Q: What does PBEsol give for AlB2-type ScB2 (space group P6/mmm, no. 191)?
A: The B0 is 201 GPa.
Experimentally, it has a bulk modulus of 196 GPa (powder, high-pressure X-ray diffraction).

Task: estimate the r2SCAN result for YNi2B2C (space group I4/mmm, no. 139).
Answer: B0 194 GPa
In experiments on YNi2B2C (I4/mmm), the bulk modulus is 200 GPa (298 K, compression under pressure).

Task: estimate the PBEsol, Reuss's bound, as under hydrostatic pressure result for hexagonal La2O3.
Answer: B0 117 GPa
When it is measured, the bulk modulus is 113 GPa (A-type hexagonal).

Task: estimate the revPBE+D3 result for galena (PbS) (space group Fm-3m, no. 225).
Answer: B0 57 GPa
Measurements on it find a bulk modulus of 52.88 GPa (galena, 298 K).

Task: estimate the r²SCAN+D3 result for bcc Nb.
Answer: B0 182 GPa
In the lab, Nb (Im-3m) shows a bulk modulus of 170 GPa (polycrystal, 293 K).

Task: estimate the BEEF-vdW result for Sr(NO3)2 (space group Pa-3, no. 205).
Answer: B0 28 GPa
In experiments on it, the bulk modulus is 33.66 GPa (293 K, from ultrasonic elastic constants).

Task: estimate the revPBE result for rock salt CaSe (space group Fm-3m, no. 225).
Answer: B0 44 GPa
Measurements on CaSe (Fm-3m) find a bulk modulus of 52 GPa (298 K, isothermal).

Task: estimate the BEEF-vdW result for CsMnBr3 (space group P63/mmc, no. 194).
Answer: B0 12 GPa

Task: estimate the r2SCAN result for hcp Mg (space group P63/mmc).
Answer: B0 40 GPa
In the lab, Mg (P63/mmc) shows a bulk modulus of 35.4 GPa (isothermal).

Task: estimate the r²SCAN+D3 result for orthorhombic CuFe2S3 (remark: D3 may have made this false).
Answer: B0 73 GPa
In the lab, it shows a bulk modulus of 55 GPa (orthorhombic cubanite, single crystal, 300 K, single-crystal XRD compression).

Q: What does r²SCAN0 give for omega-WB2?
A: The B0 is 358 GPa.
In the lab, it shows a bulk modulus of 349 GPa (powder, ultrasonic).

Task: estimate the r²SCAN+D4 result for AlB2-type ZrB2.
Answer: B0 247 GPa
Measurements on ZrB2 (P6/mmm) find a bulk modulus of 240.1 GPa (single crystal, 300 K, rectangular parallelepiped resonance).

Task: estimate the optB86b-vdW result for rock-salt SrTe (space group Fm-3m).
Answer: B0 35 GPa
When SrTe (Fm-3m) is measured, the bulk modulus is 39.5 GPa (powder).

Q: What does rev-vdW-DF2 give for K2Zn(CN)4 (space group Fd-3m, no. 227)?
A: The B0 is 19 GPa.

Q: What does AM05 give for magnesite (MgCO3) (space group R-3c)?
A: The B0 is 105 GPa.
In the lab, it shows a bulk modulus of 114 GPa (Voigt-Reuss-Hill average of ultrasonic constants).

Q: What does BEEF-vdW give for monoclinic InNbO4?
A: The B0 is 155 GPa.
Measurements on InNbO4 (P2/c) find a bulk modulus of 179 GPa (powder, synchrotron X-ray diffraction under pressure).

Q: What does MS2 give for CsCl-type CsBr (space group Pm-3m)?
A: The B0 is 15 GPa.
Experimentally, CsBr (Pm-3m) has a bulk modulus of 16.7 GPa.

Q: What does AM05 give for CeOs4P12 (space group Im-3)?
A: The B0 is 195 GPa.
As measured, it has a bulk modulus of 150 GPa (filled skutterudite, LaFe4P12 type, x-ray diffraction).

Q: What does optB86b-vdW give for LaRu4P12 (space group Im-3)?
A: The B0 is 167 GPa.
As measured, it has a bulk modulus of 172 GPa (powder, high-pressure synchrotron XRD).

Q: What does r²SCAN+D4 give for NaI (space group Fm-3m, no. 225)?
A: The B0 is 18 GPa.
Experimentally, it has a bulk modulus of 16.1 GPa (295 K, average of room-temperature measurements in Landolt-Börnstein).

Task: estimate the optB86b-vdW result for half-Heusler HfNiSn (space group F-43m).
Answer: B0 136 GPa

Q: What does PET-OMAD, Reuss's bound at 300 K, on a structure that the potential relaxed and DFT didn't give for zinc-blende GaAs (space group F-43m)?
A: The B0 is 62 GPa.
Experimentally, it has a bulk modulus of 75.3 GPa (zincblende).

Q: What does AFQMC, under hydrostatic pressure give for spinel ZnGa2O4 (at the r²SCAN equilibrium geometry) (remark: in a supercell of 14 atoms, carried to the infinite crystal by the RPA)?
A: The B0 is 181 GPa.
In the lab, it shows a bulk modulus of 233 GPa (spinel).

Task: estimate the PBE result for FeGe(OH)6 (space group P1, no. 1).
Answer: B0 75 GPa
In experiments on FeGe(OH)6 (tetragonal stottite, P42/n), the bulk modulus is 78.4 GPa (single crystal, 300 K, high-pressure single-crystal X-ray diffraction).